Calculated properties

ZrCuS₂ (space group P3m1) was studied in r2SCAN meta-GGA, where its volume equals 18 Å³ per atom.
OsLiO₄ (space group I4̄m2) was studied in r2SCAN meta-GGA, where its volume equals 25 Å³ per atom.
Within r2SCAN meta-GGA, Zr3WOs3Si2 (space group P-62m) is found to have a volume of 17 Å³ per atom.
Within r2SCAN meta-GGA, Rh₆Zr₄Y₃B₈ (space group P6/mmm) is found to have a volume of 14 Å³ per atom.
TiPb₂O₅ (space group Ima2) was studied in r2SCAN meta-GGA, where its volume equals 14 Å³ per atom.
Within r²SCAN+rVV10, Al2Sn2O5 (space group P21) is found to have a volume of 13 Å³ per atom.
Within r²SCAN+rVV10, ε-indium(II) selenide is found to have a volume of 29 Å³ per atom.
Within r2SCAN meta-GGA, Fe16Al4Ge3O32 (space group P1) is found to have a volume of 10 Å³ per atom.
In₂Se₃ (indium sesquiselenide) (space group R3m) was studied in r²SCANh, where its volume equals 28 Å³ per atom. In the lab, it shows a volume of 27.25 Å³/atom (diffraction).
Within r²SCAN+U, Pr3CoO6 (space group Cmc21) is found to have a volume of 15 Å³ per atom.
Within r2SCAN meta-GGA, CrY₆Ge (space group C2/m) is found to have a volume of 29 Å³ per atom.
Within r²SCAN+U, Mo₂O₃ (dimolybdenum trioxide) (space group P6₃22) is found to have a volume of 12 Å³ per atom.
Within DFT-LDA, Li₃FeN₂ (lithium nitridoferrate(III)) (space group Ibam) is found to have a volume of 8 Å³ per atom.
V₂MgCuO₆ (space group P2₁/c) was studied in r²SCAN+U, where its volume equals 11 Å³ per atom.
AgCaSrF₅ (space group Pmmn) was studied in r2SCAN meta-GGA, where its volume equals 15 Å³ per atom.
TaCoSi2 (space group Pnma) was studied in r2SCAN meta-GGA, where its volume equals 13 Å³ per atom.
Within r²SCAN+U, VZrO₃ (space group R3c) is found to have a volume of 12 Å³ per atom.
θ-Al2O3 (space group C2/m) was studied in r²SCAN+rVV10, where its volume equals 9 Å³ per atom. When it is measured, the volume is 9.37 Å³/atom (diffraction).
Within r²SCAN+rVV10, Ga₂Zn₂Se₅ (space group Pm) (ISPIN = 1) is found to have a volume of 23 Å³ per atom.
ZrCuSbO₅ (space group Cc) was studied in r²SCAN+rVV10, where its volume equals 11 Å³ per atom.
PdSb₂ (palladium diantimonide) (space group Pnnm) was studied in r²SCAN+rVV10, where its volume equals 24 Å³ per atom. As measured, PdSb2 (Pa-3) has a volume of 22.51 Å³/atom (diffraction).
SiO₂ (silicon(IV) oxide) (space group I4̄2d) was studied in PBE0, where its volume equals 11 Å³ per atom. In the lab, SiO2 (P3221) shows a volume of 12.55 Å³/atom (diffraction).
Within r²SCAN+rVV10, LaBiCdO2F4 (space group I4mm) is found to have a volume of 15 Å³ per atom.
Within r²SCAN+rVV10, InPd₃As₃ (space group P6₃/mmc) is found to have a volume of 19 Å³ per atom.
Within r²SCAN+U, Na2Mn(SeO4)2·2H2O (space group P21/c) is found to have a volume of 11 Å³ per atom. When it is measured, the volume is 11.38 Å³/atom (diffraction).
Within r2SCAN meta-GGA, PtZr₃B₃ (space group P2/m) is found to have a volume of 14 Å³ per atom.
Ca₃S₄ (space group P2/m) (ISPIN = 1) was studied in r²SCAN+rVV10, where its volume equals 22 Å³ per atom.
AlMnF₇ (space group Imma) was studied in r2SCAN meta-GGA, where its volume equals 12 Å³ per atom.
WTa₃ (space group P4/nmm) was studied in r2SCAN meta-GGA, where its volume equals 17 Å³ per atom.
Tc₂MnMgO₆ (space group R3) was studied in r²SCAN+U, where its volume equals 11 Å³ per atom.
W₂Si (space group Fddd) was studied in r2SCAN meta-GGA, where its volume equals 14 Å³ per atom.
Within r2SCAN meta-GGA, Al₅Mo₃Ti₂ (space group Pmmm) is found to have a volume of 15 Å³ per atom.